According to PBE, In2GaSb3 [Pm] (-1.5% uniaxial strain along [001]) has a cell parameter a of 7.990 Å, a lattice parameter b of 4.612 Å, a length of lattice vector c of 11.08 Å, a crystallographic density D_x of 5.404 g/cm^3, an average nearest-neighbor distance of 2.762 Å and a min. In–1NN distance of 2.821 Å. At the PBE level, Mo₄W₃ [Fmmm, orthorhombic] (under biaxial strain of -1.6% in the (001) plane) shows a cell parameter a of 3.122 Å, a lattice parameter b of 4.417 Å, a length of lattice vector c of 31.84 Å, a crystallographic density D_x of 14.15 g/cm^3, an average nearest-neighbor distance of 2.705 Å and a min. W–1NN distance of 2.705 Å. According to r2SCAN, Ruddlesden-Popper MnO₄Sr₂ has a cell parameter a of 3.787 Å, a length of lattice vector c of 12.52 Å, a crystallographic density D_x of 5.442 g/cm^3 and an average nearest-neighbor distance of 2.084 Å. Experimentally, MnO4Sr2 (I4/mmm) has a = 3.787, c = 12.496 Å (β, K2NiF4 type). At the PBEsol level, ZrTi9Ge6 [Amm2] (-0.8% biaxial strain in the (010) plane) shows a cell parameter a of 5.137 Å, a lattice parameter b of 13.32 Å, a length of lattice vector c of 7.400 Å, a crystallographic density D_x of 6.280 g/cm^3, an average nearest-neighbor distance of 2.571 Å and a min. Zr–1NN distance of 2.672 Å. At the PBE level, CaPbZr2O6 [Pmm2] (at 2.5 GPa) shows a cell parameter a of 4.081 Å, a lattice parameter b of 8.201 Å, a length of lattice vector c of 4.308 Å, a crystallographic density D_x of 6.054 g/cm^3 and an average nearest-neighbor distance of 2.116 Å. At the PBEsol level, NiPdSi [P6₃/mmc, hexagonal] shows a cell parameter a of 3.962 Å, a length of lattice vector c of 5.393 Å, a crystallographic density D_x of 8.751 g/cm^3 and an average nearest-neighbor distance of 2.410 Å. At the r2SCAN level, Ag₆InSn [P4/mmm, tetragonal] shows a cell parameter a of 5.905 Å, a length of lattice vector c of 4.271 Å, a crystallographic density D_x of 9.820 g/cm^3, an average nearest-neighbor distance of 2.941 Å, a min. Ag–1NN distance of 2.929 Å and a maximum first-shell bond length around silver of 2.998 Å. According to r2SCAN, Ag₂Ba₂CS [P6̄m2, hexagonal] has a cell parameter a of 4.328 Å, a length of lattice vector c of 8.835 Å, a crystallographic density D_x of 6.192 g/cm^3 and an average nearest-neighbor distance of 2.710 Å. According to rev-vdW-DF2, ordered W₀.₅Mo₀.₅Se₂ [P6̄m2, hexagonal] (P = 4 GPa) has a cell parameter a of 3.261 Å, a length of lattice vector c of 12.50 Å, a crystallographic density D_x of 8.590 g/cm^3, an average nearest-neighbor distance of 2.528 Å and an avg. NN distance at the Se site (3 neighbors) of 2.528 Å. According to PBEsol, Al₆TaTi [C2/m, monoclinic] (under biaxial strain of +1% in the (001) plane) has a cell parameter a of 9.460 Å, a lattice parameter b of 3.855 Å, a length of lattice vector c of 7.606 Å, a crystallographic density D_x of 5.133 g/cm^3, an average nearest-neighbor distance of 2.701 Å and a min. Ti–1NN distance of 2.690 Å. At the PBE level, ordered Ba₀.₅Sr₀.₅Al₄ [Cmmm, orthorhombic] (uniaxial strain ε = -1.6% along [100]) shows a cell parameter a of 6.285 Å, a lattice parameter b of 11.33 Å, a length of lattice vector c of 6.401 Å, a crystallographic density D_x of 3.212 g/cm^3, an average nearest-neighbor distance of 2.826 Å and a min. Sr–1NN distance of 3.412 Å. At the r2SCAN level, NaLaTi₂O₆ (sodium lanthanum titanate) [P4/mmm, tetragonal] (under biaxial strain of -1% in the (110) plane) shows a cell parameter a of 3.862 Å, a length of lattice vector c of 7.748 Å, a crystallographic density D_x of 5.083 g/cm^3, an average nearest-neighbor distance of 2.072 Å, a min. Na–1NN distance of 2.707 Å and a maximum first-shell bond length around sodium of 2.824 Å. According to PBEsol, O₆ReW [P4/mmm, tetragonal] (P = 6 GPa) has a cell parameter a of 5.305 Å, a length of lattice vector c of 3.750 Å, a crystallographic density D_x of 7.332 g/cm^3, an average nearest-neighbor distance of 1.862 Å, a min. O–1NN distance of 1.855 Å and a maximum first-shell bond length around oxygen of 1.897 Å. At the PBE level, Ge₃Sc₂Se₃Te₃ [C2/m, monoclinic] shows a cell parameter a of 12.78 Å, a lattice parameter b of 5.785 Å, a length of lattice vector c of 8.143 Å, a crystallographic density D_x of 5.333 g/cm^3, an average nearest-neighbor distance of 2.786 Å and a conventional-cell β of 106.4 deg. According to PBEsol, AgI₂Rb [P3̄m1, trigonal] (P = 4 GPa) has a cell parameter a of 4.303 Å, a length of lattice vector c of 7.798 Å, a crystallographic density D_x of 5.937 g/cm^3, an average nearest-neighbor distance of 3.056 Å, a min. Rb–1NN distance of 3.405 Å and a maximum first-shell bond length around rubidium of 3.899 Å. At the PBEsol level, Al₂As₆In₅P [Imm2, orthorhombic] shows a cell parameter a of 4.204 Å, a lattice parameter b of 4.204 Å, a length of lattice vector c of 41.52 Å, a crystallographic density D_x of 5.018 g/cm^3, an average nearest-neighbor distance of 2.558 Å and a min. P–1NN distance of 2.556 Å. According to PBE, C₂K₂Pt [P3̄m1, trigonal] (under biaxial strain of -2% in the (0001) plane) has a cell parameter a of 5.084 Å, a length of lattice vector c of 5.231 Å, a crystallographic density D_x of 4.217 g/cm^3, an average nearest-neighbor distance of 2.098 Å, a min. Pt–1NN distance of 1.978 Å and a maximum first-shell bond length around platinum of 1.978 Å. Measurements on unstrained C2K2Pt (P-3m1) find a = 5.094, c = 5.227 Å (4 K, neutron powder diffraction). According to rev-vdW-DF2, TiReS4 [P-6m2] has a cell parameter a of 3.284 Å, a length of lattice vector c of 11.74 Å, a crystallographic density D_x of 5.487 g/cm^3 and an average nearest-neighbor distance of 2.415 Å. According to r2SCAN, ordered Ba₀.₅Ca₀.₅WO₄ [I4̄, tetragonal] (P = 5 GPa) has a cell parameter a of 5.379 Å, a length of lattice vector c of 11.66 Å, a crystallographic density D_x of 6.625 g/cm^3, an average nearest-neighbor distance of 1.907 Å, a min. Ba–1NN distance of 2.610 Å and a maximum first-shell bond length around barium of 2.641 Å. At the PBEsol level, Ag₃Cd [P6₃/mmc, hexagonal] (uniaxial strain ε = -0.75% along [0001]) shows a cell parameter a of 5.815 Å, a length of lattice vector c of 4.718 Å, a crystallographic density D_x of 10.48 g/cm^3, an average nearest-neighbor distance of 2.888 Å, a min. Cd–1NN distance of 2.904 Å and a maximum first-shell bond length around cadmium of 2.908 Å. According to PBEsol, GeSi2N4 [Cc] (-1.5% biaxial strain in the (001) plane) has a cell parameter a of 6.440 Å, a lattice parameter b of 9.192 Å, a length of lattice vector c of 5.692 Å, a crystallographic density D_x of 4.412 g/cm^3, an average nearest-neighbor distance of 1.742 Å and a min. Ge–1NN distance of 1.809 Å. At the PBEsol level, ordered Sn₀.₇₅Ge₀.₂₅O₂ [Pmmm, orthorhombic] (under biaxial strain of -1% in the (001) plane) shows a cell parameter a of 3.111 Å, a lattice parameter b of 6.542 Å, a length of lattice vector c of 6.695 Å, a crystallographic density D_x of 6.786 g/cm^3, an average nearest-neighbor distance of 1.983 Å and a min. Ge–1NN distance of 1.914 Å. According to PBEsol, Mo₂Si₆W [C222, orthorhombic] (uniaxial strain ε = -0.8% along [010]) has a cell parameter a of 4.587 Å, a lattice parameter b of 7.867 Å, a length of lattice vector c of 6.599 Å, a crystallographic density D_x of 7.590 g/cm^3, an average nearest-neighbor distance of 2.555 Å and a min. Mo–1NN distance of 2.562 Å. At the PBEsol level, ferroelectric lithium metaniobate (P = 1.5 GPa) shows a cell parameter a of 5.110 Å, a length of lattice vector c of 13.78 Å, a crystallographic density D_x of 4.726 g/cm^3, an average nearest-neighbor distance of 1.912 Å, a min. Li–1NN distance of 2.030 Å and a maximum first-shell bond length around lithium of 2.229 Å. In experiments on LiNbO3 (R3c) at ambient pressure, a = 5.148, c = 13.863 Å (hexagonal axes). In experiments on LiNbO3 (ilmenite, R3c) at ambient pressure, the density is 4.628 g/cm³ (single crystal). At the PBE level, B₄Fe₁₃Y₄ [Cmmm, orthorhombic] shows a cell parameter a of 12.25 Å, a lattice parameter b of 12.25 Å and a length of lattice vector c of 3.962 Å. According to PBEsol, Sb [Pm-3m] has a cell parameter a of 3.068 Å, a crystallographic density D_x of 7.003 g/cm^3 and an average nearest-neighbor distance of 3.068 Å. In experiments on it, a = 3.16 Å (diffraction). In experiments on Sb (antimony, A7 (arsenic type), R-3m), the density is 6.7 g/cm³. At the PBE level, NiSi₃Y₂ [P6/mmm, hexagonal] shows a cell parameter a of 7.946 Å and a length of lattice vector c of 4.054 Å. At the PBEsol level, AlInN₃Y [I4mm, tetragonal] (P = 2.5 GPa) shows a cell parameter a of 3.281 Å, a length of lattice vector c of 13.25 Å, a crystallographic density D_x of 6.353 g/cm^3, an average nearest-neighbor distance of 2.085 Å, a min. In–1NN distance of 2.120 Å and a maximum first-shell bond length around indium of 2.445 Å. According to PBE+U, Al₃NiO₈Sr₂ [P2₁, monoclinic] has a cell parameter a of 5.260 Å, a lattice parameter b of 8.933 Å, a length of lattice vector c of 8.550 Å and a conventional-cell β of 93.80 deg. According to PBEsol, W2MoO9 [Cmmm] (+3% biaxial strain in the (010) plane) has a cell parameter a of 7.615 Å, a lattice parameter b of 12.65 Å, a length of lattice vector c of 3.910 Å, a crystallographic density D_x of 5.356 g/cm^3, an average nearest-neighbor distance of 1.921 Å and a min. W–1NN distance of 1.899 Å. According to r2SCAN, Ru8CuAl7 [I4/mmm] (+0.5% biaxial strain in the (001) plane) has a cell parameter a of 8.468 Å, a length of lattice vector c of 5.918 Å, a crystallographic density D_x of 8.305 g/cm^3, an average nearest-neighbor distance of 2.572 Å, a min. Al–1NN distance of 2.581 Å and a maximum first-shell bond length around aluminum of 2.602 Å. According to PBEsol, Ni4N [P-43m] has a cell parameter a of 3.722 Å, a crystallographic density D_x of 8.014 g/cm^3, an average nearest-neighbor distance of 1.733 Å, a min. Ni–1NN distance of 1.733 Å and a maximum first-shell bond length around nickel of 1.733 Å.